PET-OMAD-S (machine-learned potential) gives hexagonal CuSe ((0001) biaxial strain, ε = -2.4%) a volume per atom of 18.7 A^3/atom. Experimentally, unstrained CuSe (P63/mmc) has a volume of 19.31 Å³/atom (diffraction).
PET-OMat-S (machine-learned potential) gives LaAu [Cmcm, No. 63] a volume per atom of 27.9 A^3/atom.
PET-MAD-S 1.6+D3(BJ) (machine-learned potential) predicts that PbLa2TiO6 [R-3] has a volume per atom of 14.7 A^3/atom.
BLYP predicts that cuprite Cu<sub>2</sub>O ((001) biaxial strain, ε = +0.75%) has a volume per atom of 13.9 A^3/atom. In the lab, unstrained Cu2O (Pn-3m) shows a volume of 12.96 Å³/atom (diffraction).
DFT (LDA) gives BaSrZr<sub>2</sub>O<sub>6</sub> [P4/mmm, No. 123] a volume per atom of 14.1 A^3/atom.
PBE+D3(BJ) gives CdZnCl4 [C2/m] a volume per atom of 23.1 A^3/atom.
GFN1-xTB (tight binding) predicts that Al<sub>2</sub>PAs [P3m1, No. 156] has a volume per atom of 21.4 A^3/atom.
DFT-PBEsol predicts that rock-salt AlN ((111) biaxial strain, ε = +1%) has a volume per atom of 8.4 A^3/atom. Measurements on unstrained AlN (P63mc) find a volume of 10.43 Å³/atom (diffraction).